According to HSE06 hybrid DFT, In4HgSeTe2 in P2/m has a cell volume per atom of 28.4 Å³/atom. According to PET-MAD-S 1.6 (machine-learned potential), AlInLa2 in P4/mmm (remark: doubtful: it relaxed to a cell whose proportions differ from the given one's by over 8%) has a cell volume per atom of 28.9 Å³/atom. At the r2SCAN meta-GGA level, Ca3BaS4 in P4/mmm (pressurized to 2 GPa) shows a cell volume per atom of 25.2 Å³/atom. According to HSE06 hybrid DFT, tungsten digermanide (WGe2) in Fddd has a cell volume per atom of 15.0 Å³/atom. At the BEEF-vdW level, Zn2AgSrSi2 in P-3m1 shows a cell volume per atom of 20.1 Å³/atom. According to PET-OMat-S+D3(BJ) (machine-learned potential), WBaSe4 in I41/amd has a cell volume per atom of 35.3 Å³/atom. According to DFT (PBEsol), Ti3AlC in Pm-3m (+2.4% biaxial strain in the (001) plane) has a cell volume per atom of 14.7 Å³/atom. According to vdW-DF3-opt1, germanium monosulfide (GeS) in Cmc21 has a cell volume per atom of 20.3 Å³/atom. When GeS (Pnma) is measured, the volume is 20.48 Å³/atom (diffraction).